Mn3GaB [Pm-3m] by DFT (r2SCAN) → root-mean-square Fermi velocity 5.22 10⁵ m/s, excess of the majority spin's squared plasma frequency over the minority's 11.3 eV²
CaGeS2 [P2_1/m, monoclinic] by an optimally tuned hybrid (PBE-based, with a spin-orbit correction) → theoretical excess of the least direct gap over the band gap, by the optimally tuned hybrid 0.00 eV
Li3P2 [Immm, orthorhombic] by DFT (r2SCAN) → energy of formation -0.64 eV/atom
Na2Cu2ZrS4 [C2/m] by DFT (r2SCAN) → net moment 0.00 μB/atom
Be3Pd4 [P4/mmm, tetragonal] by DFT (r2SCAN) → energy of formation -0.52 eV/atom
CaZnOSe [P63mc] by r²SCAN with independent particles and HSE06's gap, where absorption reaches 1 per μm → photon energy at which absorption reaches 1 per μm 3.28 eV
GaBaGeH [P3m1, trigonal], start: r²SCAN by GW (G₀W₀@r²SCAN) → theoretical band gap 0.94 eV
GaSCl [Pnma, orthorhombic] by r²SCAN+rVV10 → net moment 0.00 μB/atom
α-ZrNCl [Pmmn] by DFT (r2SCAN) → volume 20.6 Å³/atom; vs experiment: ZrNCl (R-3m): volume = 17.29 Å³/atom (diffraction)
Ba3TeO4Br2 [Amm2, orthorhombic] by r²SCAN+rVV10 → free path beyond which half of the heat is carried at 300 K by the Boltzmann equation in r2SCAN 17.3 nm, mean lattice thermal conductivity with one isotope of each element at 300 K by the Boltzmann equation in r2SCAN 2.33 W/(m K), share of the heat-carrying phonons' scattering that is by four-phonon collisions at 300 K by the Boltzmann equation in r2SCAN 11 %, lattice thermal conductivity in its best direction at 300 K by the Boltzmann equation in r2SCAN 3.14 W/(m K)
ZnCuLaAsP [P3m1, trigonal] by hybrid DFT (HSE06) → theoretical band gap 0.50 eV
ScAgP2S6 [P-31c, trigonal] by HSE06+D3 → volume 20.2 Å³/atom; vs experiment: volume = 21.28 Å³/atom (diffraction)